DFT results

Within PBEsol, Fe4Si3Ge (space group Im-3m) is found to have a polycrystalline transverse sound velocity of 3.694 km/s and a ΘD (elastic) of 561.2 K. GdNSn (space group #129) (under an applied pressure of 2 GPa) was studied in PBEsol, where its volumetric change equals -3.741 %. Within AM05, O4Sc2Zn (space group #160) is found to have a hole conductivity effective mass (directional harmonic mean) of 1.093 mₑ. Within r2SCAN, MgSeTe2Zn2 (space group #156) is found to have a hole conductivity effective mass (directional harmonic mean) of 0.322 mₑ. ZrSnPtS6 (space group P3m1) was studied in rVV10, where its hole conductivity effective mass (directional harmonic mean) equals 1.343 mₑ, its isotropic shear modulus μ (Hill approximation) equals 25.65 GPa, its modulus of elasticity (Hill average) equals 64.14 GPa, its elastic constant C11 equals 142.7 GPa and its elastic constant C12 equals 37.23 GPa. ordered Rb0.5Cs0.5ScSe2 (space group #187) was studied in HSE06, where its theoretical minimum direct band gap equals 3.024 eV. N3Ta2Ti (space group #190) was studied in r²SCAN-L, where its average volume per atom equals 11.1 Å3/atom. Within AM05, AlCaCu (space group #129) (cell parameters taken from CaPtAl) is found to have an electronic density of states near the Fermi level (within about 0.2 eV) of 0.510 states/eV per atom. CoO2Pd delafossite was studied in HSE06, where its average volume per atom equals 10.2 Å3/atom. BrNTh (space group #129) (-0.5% biaxial strain parallel to (001)) was studied in r2SCAN, where its lowest optical-branch frequency at the BZ center (negative for an imaginary mode) equals 70.32 1/cm. C2HfSc (space group #194) was studied in r2SCAN, where its electronic density of states near the Fermi level (within about 0.2 eV) equals 0.459 states/eV per atom. CuGaSn (space group #129) was studied in PBEsol (remark: without LO-TO splitting), where its highest-frequency Γ mode without LO–TO splitting equals 188 1/cm. In experiments on unstrained Mg2O4Ti (alloy, Fd-3m), the highest zone-centre phonon is 728 cm⁻¹ (Raman spectroscopy). Within r2SCAN, Mg2O4Ti (space group #12) (cell parameters taken from Mg2HfO4) (remark: without LO-TO splitting) is found to have a highest-frequency Γ mode without LO–TO splitting of 655 1/cm. When unstrained CoSi (P213) is measured, the highest zone-centre phonon is 420 cm⁻¹ (single crystal, infrared reflectivity). CoSi (space group Pnma) (+1% uniaxial strain along [010]) was studied in r2SCAN (remark: without LO-TO splitting), where its highest-frequency Γ mode without LO–TO splitting equals 462 1/cm. Within HSE06, CuInNi2 (space group #123) is found to have a bulk modulus K of 146 GPa. MgBeSn2As4 (space group I-4) was studied in r2SCAN, where its hole conductivity effective mass (directional harmonic mean) equals 0.177 mₑ, its isotropic shear modulus μ (Hill approximation) equals 33.40 GPa, its modulus of elasticity (Hill average) equals 84.64 GPa, its elastic constant C11 equals 87.86 GPa and its elastic constant C12 equals 46.04 GPa. ordered Mg0.25Zn0.75S0.25Te0.75 (space group #160) was studied in r2SCAN, where its E_form equals -0.75 eV/atom. PtRuScZr (space group #216) (+2% biaxial strain parallel to (001)) was studied in SOGGA, where its average volume per atom equals 17.0 Å3/atom. Ca2N3P (space group #36) was studied in evGW@r²SCAN, where its theoretical energy band gap equals 4.22 eV. ordered K0.5Na0.5AuSe (space group #38) was studied in DD-r²SCANH, where its theoretical minimum direct band gap equals 3.530 eV. Within HSE06, CoNbO3 (space group #148) is found to have a theoretical minimum direct band gap of 1.775 eV and a maximum local spin moment of 2.451 μ_B. Within BEEF-vdW, AgCuTi2 (space group #99) is found to have an electronic density of states near the Fermi level (within about 0.4 eV) of 0.681 states/eV per atom. Within SevenNet-l3i5 (machine-learned potential), AgLaMo2O8 (space group #82) (-1.5% biaxial strain parallel to (001)) is found to have a strain energy of 2.378 meV per atom and a mean in-plane stress σ∥ (positive = tensile) of -1.806 GPa. Hf3Nb2Sc (space group #189) (cell parameters taken from ScHf3Zr2) was studied in r2SCAN, where its electronic density of states near the Fermi level (within about 0.2 eV) equals 1.212 states/eV per atom, its directionally averaged bare plasma frequency equals 2.373 eV, its basal-plane Drude plasma energy ħω_p equals 2.282 eV, its intraband plasma energy for polarisation parallel to the c axis equals 2.544 eV, its product of resistivity and electron mean free path, averaged over directions equals 18.84 10⁻¹⁶ Ω m² and its in-plane ρλ product equals 20.97 10⁻¹⁶ Ω m². Within HSE06, RhV7 (space group #229) (remark: doubtful: it includes the strain energy of another functional's geometry) is found to have an E_form of -0.23 eV/atom. In the lab, BF4Na (Cmcm) shows a formation enthalpy of -1844.7 kJ/mol (298 K). Within PET-MAD-S 1.6 (machine-learned potential), ferruccite (BF4Na) (space group #63) is found to have an E_form of -3.20 eV/atom. Within PBEsol, ordered Cd0.75Hg0.25S0.75Te0.25 (space group #25) is found to have an average volume per atom of 27.0 Å3/atom. Within r²SCAN+D3(BJ), Po3TeSe8 (space group P2/m) (remark: doubtful) is found to have a hole conductivity effective mass (directional harmonic mean) of 0.447 mₑ. LiNbO3-type MgTiO3 (space group R3c) was studied in HSE06, where its conduction-band effective mass equals 1.69 mₑ. Within r²SCAN+D3(BJ), C2BiSbO6 (space group R3m) is found to have an E_form of -1.28 eV/atom. AgCuTi4 (space group #123) (cell parameters taken from Ti4AuAg) was studied in r²SCAN+SOC, where its theoretical energy band gap equals 0.00 eV. Within HSE06, Ag2LaMgZn2 (space group #164) is found to have a lowest optical-branch frequency at the BZ center (negative for an imaginary mode) of 61.29 1/cm.